Benchmark for BaSF (C2/m)

### Volume
| source | value | notes |
|---|---|---|
| r2SCAN+rVV10 | 22.34 Å³/atom | calculated |
| DFT (LDA) | 21.27 Å³/atom | calculated |
| DFT (PBEsol) | 21.94 Å³/atom | calculated |
| PET-MAD-S 1.6 (machine-learned potential) | 22.75 Å³/atom | calculated |
| DFT (PBE) | 23.33 Å³/atom | calculated |
| SevenNet-0 (machine-learned potential) | 23.4 Å³/atom | calculated |
| DFT (r2SCAN) | 22.81 Å³/atom | calculated |
| hybrid DFT (HSE06) | 22.94 Å³/atom | calculated |
| SOGGA | 21.64 Å³/atom | calculated |
| WC | 22.15 Å³/atom | calculated |
| HSEsol+SOC | 21.96 Å³/atom | calculated |
| experiment | 22.68 Å³/atom | 293 K, diffraction |

### Band gap
| source | value | notes |
|---|---|---|
| SOGGA | 2.40 eV | calculated |
| DD-RSH-CAM | 4.79 eV | calculated |
| hybrid DFT (HSE06) | 3.65 eV | calculated |
| WC | 2.36 eV | calculated |
| DFT (LDA) | 2.29 eV | calculated |
| GW (G₀W₀@r2SCAN) | 4.83 eV | calculated |
| HSE12s | 3.69 eV | calculated |
| DFT (PBEsol) | 2.37 eV | calculated |
| GLLB-SC | 4.41 eV | calculated |
| TPSS | 2.72 eV | calculated |
| DFT (r2SCAN) | 2.76 eV | calculated |
| DFT (PBE) | 2.43 eV | calculated |
| HSEsol+SOC | 3.58 eV | calculated |
| TASK | 3.33 eV | calculated |
| experiment | 2.7 eV | optical reflectance |